Simulation summary

* W2CaO6 [Pnma]: DFT-HSE06 theoretical density 7.27 g/cm^3, energy above the convex hull of competing phases 107 meV per atom
* Sr3SiO5 [P4/ncc]: DFT-r2SCAN hole self-trapping energy 0.78 eV, depth of the hole polaron level 1.89 eV, depth of the small hole polaron state localised on oxygen 1.89 eV
* CdIr3La6 [P2_1/m]: r2SCAN+rVV10 (remark: with most of the surface rearranged) elongation of the Wulff shape 1.25, degree of flatness of the equilibrium particle shape 1.091, Wulff area ratio A_{hkl}/A_total for the dominant form 25 %, area-weighted mean surface energy from the Wulff construction 0.85 J/m2, nanoparticle formation energy (size 5 nm) -0.389 eV atom⁻¹, ECS sphericity 0.90
* Ga2GeO5 [Pnnm]: DFT-HSE06 calculated min. direct gap 4.48 eV, calculated band gap with SOC 4.48 eV
* BiAgCl4 [P2/c], neutral Bi vacancy (V_{Bi}), Bi-rich chemical potentials: DFT-r2SCAN formation energy 4.9 eV
* BeGeN2 [Pna2_1]: r2SCAN+rVV10 G 158 GPa, Young's modulus of elasticity 379 GPa
* Ag2CuSbS4 [I-42m]: DFT-HSE06 lowest E_f (antisite pair) 0.02 eV
* Bi2GeTe4 [R-3m]: HSE06+D3 cell volume per atom 30 Å3/atom [measured: volume 29.61 Å³/atom (diffraction)]
* orthorhombic BeSiN2 [Pna2_1]: DFT-r2SCAN theoretical density 3.24 g/cm^3, energy above the convex hull of competing phases -145 meV per atom, cohesion energy 5.90 eV atom⁻¹ [measured: density 3.24 g/cm³ (298 K, X-ray)]
* CaPdAs [Pnma], (210) surface: DFT-r2SCAN work function 3.9 eV
* open-framework Si (Si24) [Cmcm]: DFT-r2SCAN cell volume per atom 22 Å3/atom [measured: Si (Fd-3m): volume 20.02 Å³/atom (298 K, diffraction)]
* OsAl6 [Cmcm]: DFT-r2SCAN theoretical density 5.36 g/cm^3, energy above the convex hull of competing phases 7 meV per atom, cohesion energy 4.53 eV atom⁻¹, electronic DOS g(EF) 0.25 per eV per atom
* Sb3AsTe6 [R3m]: DFT-r2SCAN cell volume per atom 33 Å3/atom
* (110) Rh3HfB surface [Pm-3m]: DFT-PBEsol surface energy σ 2.5 J/m2
* Ni4GeSi3 [P21/m], (012) surface: DFT-r2SCAN non-dissociative H2S adsorption energy with the r2SCAN functional -0.41 eV
* Sr7MgNb16O32 [Cm]: r2SCANh formation energy -2.9 eV atom⁻¹